tetragonal Ag2CdTe4V in I-42m
functional: DFT-r2SCAN
net magnetization: 0.13 μ_B/atom

Heusler Co2GaMn
functional: vdW-DF-cx
net magnetization: 1.02 μ_B/atom
measured: saturation moment per atom 1.012 μB (L21 full Heusler (Cu2MnAl type), magnetometry)

B20 MnSi in P213
functional: DFT (LDA)
net magnetization: 0.55 μ_B/atom
measured: saturation moment per atom 0.2 μB (B20, spontaneous moment per Mn; helimagnetic in zero field)

cubic GdNi2 in Fd-3m
functional: MS-B86bl
net magnetization: 0.00 μ_B/atom
measured: saturation moment per atom 2.37 μB (cubic, low temperature, magnetization)

SmYO2Br2 in Imma
functional: M05-2X
net magnetization: 0.83 μ_B/atom

monoclinic Fe5Mo in C2/m, using the MoCr5 cell parameters
functional: DFT-PBEsol
net magnetization: 1.71 μ_B/atom

full-Heusler Co2GaTi, ε_biax = +3% in the (001) plane
functional: r2SCAN-L
net magnetization: 0.25 μ_B/atom
measured: unstrained Co2GaTi (Fm-3m): saturation moment per atom 0.188 μB (at 4.2 or 5 K)

Hf4VS6Se4 in P3m1, on the lattice of Hf4ZrS6Se4
functional: r2SCAN+D3(BJ)
net magnetization: 0.07 μ_B/atom

hexagonal Fe3GaSb2 in P6/mmm
functional: BEEF-vdW
net magnetization: 0.00 μ_B/atom

Cu3Au-type MnNi3, -1% [110] uniaxial strain
functional: rVV10+SOC
net magnetization: 1.17 μ_B/atom
measured: unstrained Ni0.75Mn0.25 (Pm-3m): saturation moment per atom 1.02 μB (atomically ordered)

Ca2Co3Cu in R-3m
functional: WC
net magnetization: 0.58 μ_B/atom

trigonal BaF6MnZn in P312
functional: rMS-RPBEl
net magnetization: 0.56 μ_B/atom

VCdBr4 in C2/m
functional: TASK
net magnetization: 0.50 μ_B/atom

tetragonal AsGd2O2 in I4/mmm
functional: WC
net magnetization: 2.79 μ_B/atom

hexagonal GeMn3 in P6_3/mmc
functional: AM05
net magnetization: 1.09 μ_B/atom
measured: GeMn3 (D0_22, I4/mmm): saturation moment per atom 0.23 μB (298 K, composition Mn3.4Ge)

hexagonal MoSe4V in P-6m2
functional: DFT-PBEsol
net magnetization: 0.14 μ_B/atom

orthorhombic Ni6TiZn in Cmmm, using the ZrTiNi6 cell parameters
functional: DFT-r2SCAN
net magnetization: 0.23 μ_B/atom

monoclinic Se4VZr in C2/m
functional: optB86b-vdW
net magnetization: 0.18 μ_B/atom

trigonal F6NiPb2 in P-3
functional: r2SCAN+rVV10
net magnetization: 0.22 μ_B/atom

CoRhIn2O8 in P-1
functional: AM05
net magnetization: 0.16 μ_B/atom

Ni3NCl2I in Pm
functional: AM05
net magnetization: 0.06 μ_B/atom

SrVF6 in R-3m, +2% biaxial strain in the (11-20) plane
functional: revTPSS
net magnetization: 0.12 μ_B/atom

Ag2MnGeS4 in I-4
functional: r2SCAN+rVV10
net magnetization: 0.00 μ_B/atom

monoclinic As2Fe2O7 in C2/m
functional: rev-vdW-DF2
net magnetization: 0.73 μ_B/atom